At the DFT (PBEsol) level, Nb3Mo3Al2 (space group R32) (-1% biaxial strain in the (0001) plane) shows a relative change in the (0001) interplanar spacing of 0.956 %.

At the DFT (PBEsol) level, ordered Sc0.25In0.75N (space group Pm-3m, #221) shows a G_H of 108.7 GPa, an E_Hill of 272.9 GPa, an elastic stiffness c11 of 300.1 GPa, an elastic stiffness c12 of 128.5 GPa and an elastic stiffness c44 of 127.4 GPa.

According to r2SCAN meta-GGA, SnCdSe2 (space group P4mm, #99) (remark: doubtful: it includes the strain energy of another functional's geometry) has a heat of formation of -0.29 eV per atom.

According to DFT-LDA, ordered Sn0.75Ge0.25O (space group Cm, #8) (remark: doubtful: it includes the strain energy of another functional's geometry) has a heat of formation of -1.33 eV per atom.

At the AM05 level, ordered Mg0.5Zn0.5O (space group R-3m, #166) (uniaxial strain ε = -1% along [0001]) shows an average volume per atom of 9.5 Å³/atom.

At the vdW-DF-cx level, ordered PbZr0.5Ti0.5O3 (space group Pmm2, #25) (remark: doubtful) shows a m_h* (harmonic average over directions) of 0.508 m_e.

According to DFT (PBEsol), 2H-SiC (space group P63mc) (+1.5% biaxial strain in the (0001) plane) has a lowest optical phonon frequency at Γ (imaginary shown as negative) of 253.9 cm-1.

At the DFT (PBEsol) level, Al2GaPAs2 (space group P3m1, #156) (P = 6 GPa) (remark: without LO-TO splitting) shows a highest-frequency Γ mode without LO–TO splitting of 451 cm-1.

At the DFT (PBEsol) level, a sheet of LuNbSe4 (+0.75% uniaxial strain in its plane, at right angles to a shortest lattice vector) shows a density of states within about 0.2 eV of the Fermi energy of 0.151 states/eV per atom, an E_strain of 0.445 meV atom⁻¹ and a σ_2D (uniaxial, tensile positive) of 0.432 N/m.

According to DFT (PBE), Lu2ScGa9 (space group P-3m1) has an average volume per atom of 18.4 Å³/atom.

At the r2SCAN meta-GGA level, Hf5NbC2N4 (space group P-3m1) (remark: doubtful: it includes the strain energy of another functional's geometry) shows a heat of formation of -1.59 eV per atom.

According to DFT (PBE), cubic TiCaO3 has a lowest optical phonon frequency at Γ (imaginary shown as negative) of -147.2 cm-1 and a direction-averaged optical dielectric constant of 6.306. Measurements on TiCaO3 (Pnma) find an electronic permittivity of 6 (square of refractive index).

At the DFT (PBE) level, ZrAgS2 (space group R3m, #160) (using the LiZrS2 cell parameters) shows a lowest optical phonon frequency at Γ (imaginary shown as negative) of 70.44 cm-1.

At the PET-OMat-S (machine-learned potential) level, Pt3CoSi4 (space group Pm, #6) (remark: without LO-TO splitting) shows a highest-frequency Γ mode without LO–TO splitting of 442 cm-1.

At the r2SCAN meta-GGA level, Al2In4B2Sb3As5 (space group Amm2, #38) shows a cell length a of 8.152 Å, a b-axis length of 8.220 Å, a lattice constant c of 11.96 Å, a D_calc of 5.280 g cm⁻³, an average nearest-neighbor distance ⟨d_NN⟩ of 2.381 Å and a minimum distance from Al to its nearest neighbors of 2.449 Å.

At the r2SCAN meta-GGA level, Ga4S3Te3 (space group Immm) shows a density of states within about 0.2 eV of the Fermi energy of 0.391 states/eV per atom.

At the DFT (PBEsol) level, SnZrPb2O6 (space group Cm, #8) shows a cell length a of 8.276 Å, a b-axis length of 8.204 Å, a lattice constant c of 4.161 Å, a D_calc of 8.469 g cm⁻³, an average nearest-neighbor distance ⟨d_NN⟩ of 2.106 Å and a lattice parameter β (conventional cell) of 90.94 degrees.

According to PBE+D3(BJ), ordered GaTe0.5Se0.5 (space group R3m, #160) has an average nearest-neighbor distance ⟨d_NN⟩ of 2.512 Å, a cell length a of 3.938 Å, a lattice constant c of 24.31 Å and an average Ga-site bond length (4 nearest neighbors) of 2.547 Å.

According to DFT (PBE), ordered InP0.75Sb0.25 (space group Amm2, #38) has an average volume per atom of 28.8 Å³/atom.

At the DFT (PBE) level, Co3Te4 (space group Fd-3m, #227) ((001) in-plane biaxial strain of +3%, no out-of-plane cell relaxation) shows an average nearest-neighbor distance ⟨d_NN⟩ of 2.520 Å, a minimum distance from Te to its nearest neighbors of 2.493 Å and a maximum first-shell Te–neighbour separation r_max of 2.612 Å.

According to DFT (PBE), ScLaF6 (space group P-3m1, #164) has a heat of formation of -3.92 eV per atom.

According to r2SCAN meta-GGA, Mg3SeTe2 (space group Imm2) has a cell length a of 4.446 Å, a b-axis length of 13.35 Å, a lattice constant c of 6.267 Å, a D_calc of 3.634 g cm⁻³, an average nearest-neighbor distance ⟨d_NN⟩ of 2.653 Å and a minimum distance from Te to its nearest neighbors of 2.778 Å.

At the PBE+SOC level, a freestanding sheet of WSSe (under an in-plane biaxial strain of +1%) shows a calculated VBM–CBM gap of 1.30 eV.

According to PBE+D3(BJ), In4Te2SeS (space group P3m1) has a heat of formation of -0.38 eV per atom.

At the r2SCAN meta-GGA level, SnC7 (space group R3, #146) shows an average volume per atom of 7.8 Å³/atom.

At the DFT (PBE) level, PbGeO3 (space group R32) shows an average volume per atom of 13.5 Å³/atom. Measurements on PbGeO3 (R-3) find a volume of 17.08 Å³/atom (293 K, diffraction).

At the MACE-MPA-0 (machine-learned potential) level, Si4GeC3 (space group Cm, #8) (uniaxial strain ε = +0.75% along [010]) shows an average volume per atom of 13.0 Å³/atom.

At the DFT (PBE) level, tetragonal ZrO2 (-2.4% equibiaxial strain in (001)) shows an E_strain of 22.64 meV atom⁻¹ and a direction-averaged in-plane stress σ_ip (positive for tension) of -13.50 GPa.

According to PW91, C54 TiSi2 (space group Fddd, #70) (ε = +2.4% along [010], all other strain components zero) (remark: doubtful: the average over energy may be far from the value at the Fermi level itself, and can even change the other way) has a density of states within about 0.2 eV of the Fermi energy of 0.382 states/eV per atom.

At the DFT (PBE) level, Ta3ZrSi4 (space group Pm, #6) shows a heat of formation of -0.53 eV per atom.

According to r2SCAN meta-GGA, ordered Hf0.5Ti0.5C (space group C2/m, #12) (+1.2% equibiaxial strain in (100)) has a maximum first-shell C–neighbour separation r_max of 2.325 Å and a relative change in the (100) interplanar spacing of -0.627 %.

According to CHGNet 0.3.0 (machine-learned potential), alpha-MoSi2 (space group I4/mmm) has an average volume per atom of 13.6 Å³/atom. In the lab, it shows a volume of 13.42 Å³/atom (diffraction).